Simulation summary

gadolinium oxyselenide (Gd2O2Se) (P-3m1) by hybrid DFT (HSE06) => net spin moment 2.80 μB/atom
KNaF2 (R-3m) by DFT-PBE => mass density 2.558 g/cc, mean nearest-neighbour (NN) spacing 2.484 Å, unit-cell edge length a 3.565 Å, unit-cell parameter c 17.72 Å, average distance from the K site to its 6 nearest neighbors 2.642 Å
tin(IV) oxide (SnO2) (P42/nmc), lattice fixed to that of ZrO2 by DFT-PBEsol => m_e* 0.15 mₑ [lab value: unstrained SnO2 (P42/mnm): electron mass 0.3 m_e (density-of-states)]
InGa3O6 (R3) by DFT-PBEsol => unit-cell edge length a 5.136 Å, unit-cell parameter c 13.70 Å, mass density 6.686 g/cc, mean nearest-neighbour (NN) spacing 1.956 Å, shortest bond length from O to its first coordination sphere 1.929 Å, first-shell O bond distance (max.) 2.265 Å
elemental ruthenium (Ru) (Fm-3m) by LDA (VWN) => DOS within ~0.2 eV of E_F 1.045 states/eV per atom, mean carrier speed at the Fermi energy 6.985 10⁵ m/s
Al2NP (P-4m2) by DFT-PBE => mass density 2.747 g/cc, mean nearest-neighbour (NN) spacing 2.106 Å, unit-cell edge length a 3.553 Å, unit-cell parameter c 9.477 Å, average distance from the Al site to its 4 nearest neighbors 2.150 Å
dimanganese arsenide (Mn2As) (P4/nmm), +2.4% [110] uniaxial strain by MACE-MPA-0 (machine-learned potential) => cell volume per atom 14.1 Å3/atom [lab value: unstrained Mn2As (P4/nmm): volume 14.86 Å³/atom (diffraction)]
AlHf4N3 (P63/mmc) by DFT-PBEsol => DOS within ~0.4 eV of E_F 0.231 states/eV per atom
ordered Ta0.5Nb0.5As0.25P0.75 (Pmm2), +1.2% [100] uniaxial strain by DFT (r2SCAN) => cell volume per atom 16.3 Å3/atom
Cd2BiCl (P-6m2) by DFT-PBEsol => cell volume per atom 31.6 Å3/atom
PbCd2Te3 (P3m1), on the lattice of HgCd2Te3 by PET-OMat-S (machine-learned potential) (remark: without LO-TO splitting) => highest Γ-point phonon frequency 160 1/cm
GaSr6N5 (P63/mcm), (0001)-plane biaxial strain: +1% by DFT-PBEsol (remark: doubtful: the gap is so narrow that the bands may be inverted) => m_e* 0.29 mₑ
RuCoSi4 (R-3m), at 20 GPa by LAK (remark: doubtful: the average over energy may be far from the value at the Fermi level itself, and can even change the other way) => DOS within ~0.2 eV of E_F 0.260 states/eV per atom
PbNa4CTe (R3m) by DFT-PBE => m_e* 0.97 mₑ
PdTiGe (P-62m), -1% [11-20] uniaxial strain by DFT-PBEsol => computed VBM–CBM gap 0.00 eV
ordered W0.5Mo0.5N (Pmm2) by r2SCAN+rVV10 => cell volume per atom 10.1 Å3/atom
NbZrHfN3 (I4mm), under biaxial strain of +2% in the (110) plane, other dimensions fixed by DFT-PBEsol (remark: doubtful: the average over energy may be far from the value at the Fermi level itself, and can even change the other way) => DOS within ~0.2 eV of E_F 0.358 states/eV per atom
hexagonal germanium(IV) oxide by SevenNet-l3i5+D3(BJ) (machine-learned potential) => total energy with respect to the C2/c structure -44.67 meV per atom
TiO2 (P3221), +1.6% biaxial strain in the (0001) plane, other dimensions held by DFT-PBE => mean nearest-neighbour (NN) spacing 1.835 Å, shortest bond length from Ti to its first coordination sphere 1.835 Å, first-shell Ti bond distance (max.) 1.835 Å
PbSiS4 (P-4m2) by GW (G0W0@PBE) => computed VBM–CBM gap 1.34 eV
GeZrO3 (Pm-3m) by DFT-PBE => cell volume per atom 14.0 Å3/atom
SnSi2 (P3m1) by DFT (LDA) (remark: doubtful: the gap is so narrow that the bands may be crossed or inverted) => computed VBM–CBM gap 0.02 eV
GaAlSbBi (P3m1) by PW91 => heat of formation -0.07 eV/atom
AlNO4 (P3221) by DFT-PBE (remark: doubtful: it includes the strain energy of another functional's geometry) => total energy with respect to the P3121 structure -0.01 meV per atom
PtBi (Pm-3m) by DFT-PBE (remark: doubtful: it includes the strain energy of another functional's geometry) => total energy with respect to the P63/mmc structure 233.0 meV per atom
actinium mononitride (AcN) (P63mc), (0001)-plane biaxial strain: -0.75% by DFT-PBEsol => cell volume per atom 24.2 Å3/atom
V2CrCo6Ni3 (R-3m) by DFT-PBE => net spin moment 0.15 μB/atom
TiSi2C3 (I-4m2), (001)-plane biaxial strain: +2% by PET-OMat-S (machine-learned potential) => E(ε) − E(0) 8.706 meV per atom, average in-plane stress (tensile positive) 5.933 GPa
Fe2Co3Pt7Cu2 (P4mm) by PW91 => net spin moment 0.97 μB/atom
lithium cobalt(II) phosphate (LiCoPO4) (R-3) by DFT-PBE => net spin moment 0.43 μB/atom [lab value: LiCoPO4 (olivine, orthorhombic, Pnma): saturation moment per atom 0.5143 μB (along b, pulsed-field magnetization)]
CrNiCu2F7 (Imma) by DFT (r2SCAN) => computed lowest unoccupied minus highest occupied band energy on the Brillouin-zone sampling grid (can exceed the band gap, 0 if smaller than 0.1 eV) 0.00 eV
Ge2ZnO3 (P4mm) by HSE06@PBE => computed E_g (direct) 2.276 eV